Simulation summary

| compound | space group | case | functional | remark | result | observed |
|---|---|---|---|---|---|---|
| GaAl₄As₅ (gallium aluminum arsenide) | R3m, no. 160 | - | PBEsol | - | E_f -0.41 eV atom⁻¹ | - |
| Cu2O | Pn-3m | - | PBEsol | - | average volume per atom 12.6 Å³/atom | volume 12.96 Å³/atom (diffraction) |
| Sn₂STe | Pm, no. 6 | on the lattice of Ge2STe | PBE | - | N(E) within ~0.2 eV of E_F 0.140 states/eV per atom | - |
| BaTaInSi₂ (barium tantalum indium silicide) | Cmmm, no. 65 | - | PBE | - | D_calc 6.904 g/cc; average distance from each atom to its closest neighbor 2.762 Å; cell length a 11.16 Å; lattice parameter b 11.34 Å; lattice constant c 3.720 Å; average Ta-site bond length (6 nearest neighbors) 2.685 Å | - |
| MgZn₄Se₃Te₂ | R3m, no. 160 | - | PBEsol | - | electron band mass 0.11 m_e | - |
| EuCoC₄ (europium cobalt carbide) | Pbam, no. 55 | - | PBE+U | - | magnetic moment 1.02 μ_B/atom | - |
| Tl3SbS3 | R3m | - | PBEsol | - | softest optical mode frequency at q = 0 (negative if unstable) 32.76 cm^-1 | - |
| W2MoTi3Si3 | I4mm | - | PBEsol | - | E_f -0.29 eV atom⁻¹ | - |
| Ga₄TeSeS₂ | P3m1, no. 156 | - | GW (G₀W₀@PBE) | - | calculated band gap 1.25 eV | - |
| A-type Pr2O3 | P-3m1 | - | PBE | - | magnetic moment 0.80 μ_B/atom | - |
| intermetallic HfZrW₂Cr₂ | Imm2, no. 44 | +1.6% uniaxial strain along [010] | PBEsol | - | largest W–ligand distance in the first coordination shell 2.678 Å; strain averaged over the two transverse directions -0.530 % | - |
| K₂PbClF₆ | Fm-3m, no. 225 | at 0.5 GPa | rev-vdW-DF2 | - | N(E) within ~0.2 eV of E_F 0.882 states/eV per atom | - |
| SrMgTi₂O₆ (strontium magnesium titanium oxide) | Fm-3m, no. 225 | - | rigid-ion Morse (force field) | - | average volume per atom 11.6 Å³/atom | - |
| Au2SnBi | P-6m2 | - | PBE | doubtful: it includes the strain energy of another functional's geometry | E_f -0.09 eV atom⁻¹ | - |
| PtCuAl3 | I4mm | - | PBEsol | - | N(E) within ~0.2 eV of E_F 0.301 states/eV per atom | - |
| magnesium silicon arsenide | Pna2₁, no. 33 | - | HSE06@PBE | - | calculated smallest valence-to-conduction band gap at the same k-point 2.265 eV | MgSiAs2 (I-42d): band gap 1.83 eV |
| Mg₃HgS₂Se₂ | Cm, no. 8 | on the lattice of Cd3HgS2Se2 | HSE06@PBE | - | calculated band gap 1.96 eV | - |
| Ba2ZrTiO6 | Pmm2 | +1.5% uniaxial strain along [001] | rigid-ion Morse (force field) | doubtful | average volume per atom 14.0 Å³/atom | - |
| 3R-molybdenum disulphide | - | +0.8% uniaxial strain along [11-20] | r2SCAN+rVV10 | - | hole effective mass (harmonic mean over directions) 0.716 m_e; strain energy E_s 0.718 meV atom⁻¹; axial stress under uniaxial loading (tensile positive) 1.653 GPa | unstrained MoS2 (2H, P63/mmc): hole mass 0.8 m_e (in the basal plane, 20 K, ARPES) |
| CdZnS₂ (cadmium zinc sulfide) | P6₃mc, no. 186 | - | PBEsol | - | softest optical mode frequency at q = 0 (negative if unstable) 35.06 cm^-1 | - |
| Ge₂Sc₂Te₅ | P-3m1, no. 164 | - | LDA | - | E_f -0.69 eV atom⁻¹ | - |
| MgZnO₂ (magnesium zinc oxide) | P3m1, no. 156 | +1% biaxial strain in the (0001) plane | rigid-ion Morse (force field) | without LO-TO splitting | highest Γ-point phonon frequency 630 cm^-1 | - |
| FeBC | P6₃mc, no. 186 | -1% biaxial strain in the (11-20) plane | PBE | - | magnetic moment 0.85 μ_B/atom | - |
| rhombohedral cesium germanium tribromide | R3m, no. 160 | - | LDA | - | calculated smallest valence-to-conduction band gap at the same k-point 0.569 eV | - |